## NbZr4N5 [Immm]
r²SCAN results
volume: 11.8 Å^3/atom

## ZrSi2O6 [C222], (001) biaxial strain, ε = -1.2%
PBEsol results
volume: 17.0 Å^3/atom

## orthorhombic CsPbBr3, (001) biaxial strain, ε = -2.4%
PBEsol results
volume: 35.6 Å^3/atom
experiment: unstrained CsPbBr3 (Pnma): volume = 39.66 Å³/atom (293 K, diffraction)

## NiCd3 [Pm-3m]
r²SCAN results
volume: 17.5 Å^3/atom

## NbS2Cl2 [C2/m], [001] axis strained uniaxially by -3.6%
PBE+D3(BJ) results
volume: 20.7 Å^3/atom
experiment: unstrained NbS2Cl2 (C2/m): volume = 21.75 Å³/atom (diffraction)

## Sr2SnZrO6 [Pmm2]
PBE results
volume: 14.3 Å^3/atom

## InB2N3 [P63/mcm]
LDA results
volume: 11.9 Å^3/atom

## LaNbO4 [I41/a], +1% biaxial strain in the (001) plane
PBE results
volume: 14.6 Å^3/atom
experiment: unstrained LaNbO4 (C2/c): volume = 13.85 Å³/atom (diffraction)

## Bi2FeAlO6 [R-3], -2% biaxial strain in the (0001) plane
LDA+U results
volume: 10.9 Å^3/atom

## ScPb2SbO6 [Imm2], (100) biaxial strain, ε = -2.4%
LDA results
volume: 12.8 Å^3/atom

## ordered Sn0.5Ge0.5Te [R3m]
rev-vdW-DF2 results
volume: 31.1 Å^3/atom

## Pt5Se4 [P21/c]
PET-OMAD-S (machine-learned potential) results
volume: 18.3 Å^3/atom
experiment: volume = 18.35 Å³/atom (diffraction)

## RbAu3O2 [P-3m1]
MACE-MPA-0 (machine-learned potential) results
volume: 27.8 Å^3/atom

## NbC [F-43m], +1.5% uniaxial strain along [111]
PET-OMat-S (machine-learned potential) results
volume: 14.4 Å^3/atom
experiment: unstrained NbC (Fm-3m): volume = 11.16 Å³/atom (diffraction)

## c-ZrO2
PBEsol results
volume: 10.8 Å^3/atom
experiment: volume = 10.99 Å³/atom (diffraction)

## BaPbSn2O6 [Pmm2]
MACE-MPA-0 (machine-learned potential) results
volume: 14.5 Å^3/atom

## vacancy-ordered double perovskite Cs2PbCl6 [Fm-3m]
PET-OMat-S (machine-learned potential) results
volume: 35.5 Å^3/atom
experiment: volume = 31.38 Å³/atom (diffraction)

## Ba2TiSnO6 [Fm-3m], (001) biaxial strain, ε = -0.8%
PBE results
volume: 13.8 Å^3/atom

## 8H-SiC, initial symmetry P63mc, configuration 1
PBEsol results
volume: 10.4 Å^3/atom
experiment: volume = 10.34 Å³/atom (8-layer polytype, diffraction)

## AlNbO4 [P-1]
MACE-MPA-0 (machine-learned potential) results
volume: 12.9 Å^3/atom

## WCS [C2/m], P = 10 GPa
PET-MAD-S 1.6 (machine-learned potential) results
volume: 11.3 Å^3/atom

## Pb2SeTe [R-3m]
PBEsol results
volume: 30.8 Å^3/atom

## Nb4As3P [P1], P1 order with 50% unlike pairs
SevenNet-0 (machine-learned potential) results
volume: 17.6 Å^3/atom

## HfMo2CN2 [P3m1]
PBE results
volume: 10.9 Å^3/atom

## hcp Y [P63/mmc]
MEAM (force field) results
volume: 33.2 Å^3/atom
experiment: volume = 33.79 Å³/atom (diffraction)

## ordered GeS0.75Se0.25 [R-3m]
PET-MAD-S 1.6 (machine-learned potential) results
volume: 20.5 Å^3/atom

## GeSb2Se2Te2 [Imm2]
PET-OMAD-S (machine-learned potential) results
volume: 28.6 Å^3/atom

## ScSbSeTe2 [R3m]
LDA results
volume: 27.6 Å^3/atom

## CuCoAl2 [Fm-3m]
PBE results
volume: 12.4 Å^3/atom

## Be2BVO6 [R3]
PET-OMat-S (machine-learned potential) results
volume: 9.5 Å^3/atom

## PX-phase PbTiO3, (110) biaxial strain, ε = +2%
SevenNet-0 (machine-learned potential) results
volume: 15.7 Å^3/atom
experiment: unstrained PbTiO3 (I4/m): volume = 14.65 Å³/atom (293 K, diffraction)

## V6Cu2CO [P4/mmm], (001) biaxial strain, ε = -1.5%
PET-OMAD-S (machine-learned potential) results
volume: 11.3 Å^3/atom